Calculations on the Na-Zn-Mg compound NaZn₂Mg₂ (I4/mmm, tetragonal) with DFT (LDA) yield a volume of 20.6 Å³/atom.

With MACE-MPA-0 (machine-learned potential), we obtain for PrMn₂Ge₂C (P4/mmm, tetragonal) an elastic constant C44 of 62.22 GPa.

With r2SCAN+rVV10, we obtain for the Be-Zn compound BeZn₂ (Amm2, orthorhombic) (+1% (100) biaxial strain) a mean density of states in a window of roughly ±0.2 eV centred on EF of 0.191 states/eV per atom.

Calculations on ThZr₂O₆ (thorium zirconium oxide) (C2/m, monoclinic) with DFT-HSE06 yield a theoretical direct band gap of 6.340 eV.

With DFT-PBE, we obtain for ZrTiPt₂Si₄ (zirconium titanium platinum silicide) (Pm, monoclinic) (+0.75% (010) biaxial strain) a mean density of states in a window of roughly ±0.2 eV centred on EF of 0.357 states/eV per atom, a strain energy per atom of 0.847 meV/atom and a half-trace of the in-plane stress tensor (compression negative) of 1.303 GPa.

With HSE06@PBE, we obtain for ZrGe₃O₈ (Pmmm, orthorhombic) a theoretical direct band gap of 2.962 eV.

Calculations on Sn₂SeTe (P4/mmm, tetragonal) with DFT-r2SCAN yield a volume of 29.9 Å³/atom.

Calculations on chalcopyrite ZnGeP2 (I-42d) with optB88-vdW yield a CBM effective mass of 0.08 m_0.

With PET-OMAD-S+D3(BJ) (machine-learned potential), we obtain for Mg₂Zn₃SeTe₄ (R3m, rhombohedral) (remark: without LO-TO splitting) a highest Γ-point phonon frequency of 328 cm^-1.

With PET-MAD-S 1.6+D3(BJ) (machine-learned potential), we obtain for LiTaO3 (P4/mbm) a volume of 11.2 Å³/atom. In experiments on LiTaO3 (R3c), the volume is 10.56 Å³/atom (diffraction).

With SevenNet-l3i5 (machine-learned potential), we obtain for Y2AgCuCl8 (P-4) a volume of 29.6 Å³/atom.

With BLYP, we obtain for SnSiGe₂O₈ (P1̄, triclinic) (+0.5% (001) biaxial strain) a harmonic mean of the directional hole effective masses of 1.505 m_0, a strain energy per atom of 0.385 meV/atom and a half-trace of the in-plane stress tensor (compression negative) of 1.593 GPa.

With DFT-r2SCAN, we obtain for MnSeO4 (Cmcm) (spins alternating (001) planes) a maximum spin magnetic moment on a single atom of 4.531 μB and a ΔE vs. FM start of -23.02 meV per Mn atom. In experiments on MnSeO4 (α, NiSO4 type, Cmcm), the ordered moment is 4.76 μB (for Mn, 5 K, neutron diffraction).

Calculations on the Mn-Pt-Ni compound MnPtNi₂ (Pmm2, orthorhombic) (+1% (001) biaxial strain) with DFT-PBEsol yield a net magnetic moment μ of 1.27 Bohr magnetons per atom.

Calculations on GaBN₂ (P3m1, trigonal) with PET-OMat-S (machine-learned potential) yield a Voigt–Reuss–Hill shear modulus of 118.7 GPa, a polycrystalline Young's modulus (Hill) of 303.5 GPa, an elastic constant C11 of 354.1 GPa, an elastic constant C12 of 172.3 GPa, an elastic constant C13 of 98.65 GPa and an elastic constant C33 of 632.4 GPa.

With DFT-PBEsol, we obtain for Ag2PbGeS4 (C2/m) a volume of 19.6 Å³/atom.

Calculations on MgS₂ (magnesium sulfide) (R3̄m, rhombohedral) (C2/m before relaxation) with revPBE+D4 yield a minimum optical phonon frequency ω_min at the Γ point (imaginary modes negative) of 169.8 cm^-1.

Calculations on Hf₂ZrTiN₄ (hafnium zirconium titanium nitride) (Cmmm, orthorhombic) (at 8 GPa) with DFT-PBE yield a mean density of states in a window of roughly ±0.2 eV centred on EF of 0.349 states/eV per atom.

Calculations on TiSnS₃Te (P3m1, trigonal) (+1% (0001) biaxial strain) with PBE+D3(BJ) yield a unit-cell edge length a of 3.642 angstrom, a lattice constant c of 11.88 angstrom, a ρ of 4.747 g/cm³, a mean nearest-neighbour distance of 2.558 angstrom, a minimum first-shell coordination distance d_min of Sn of 2.575 angstrom and a maximum distance from Sn to its first-shell neighbors of 2.579 angstrom.

Calculations on NaCuSe (P4/nmm) (+1% uniaxial strain along [110]) with DFT (LDA) yield a minimum optical phonon frequency ω_min at the Γ point (imaginary modes negative) of 57.90 cm^-1.

With WC, we obtain for hcp Ru (P63/mmc) (at 12 GPa) a volume of 13.0 Å³/atom. Measurements on Ru (P63/mmc) at ambient pressure find a volume of 13.57 Å³/atom (diffraction).

Calculations on SnSi3C2Ge2 (Pm) (-0.8% biaxial strain in the (010) plane) with DFT-r2SCAN yield a maximum distance from Sn to its first-shell neighbors of 2.232 angstrom and an εzz (z normal to the (010) plane) of 0.361 %.

With DFT (LDA), we obtain for In₂GaP₃ (indium gallium phosphide) (Cm, monoclinic) (-1.5% equibiaxial strain in (001), other strain components zero) a CBM effective mass of 0.08 m_0.

Calculations on Co2GeSi (P4/mmm) (at 8 GPa) with DFT-PBEsol yield a net magnetic moment μ of 0.21 Bohr magnetons per atom.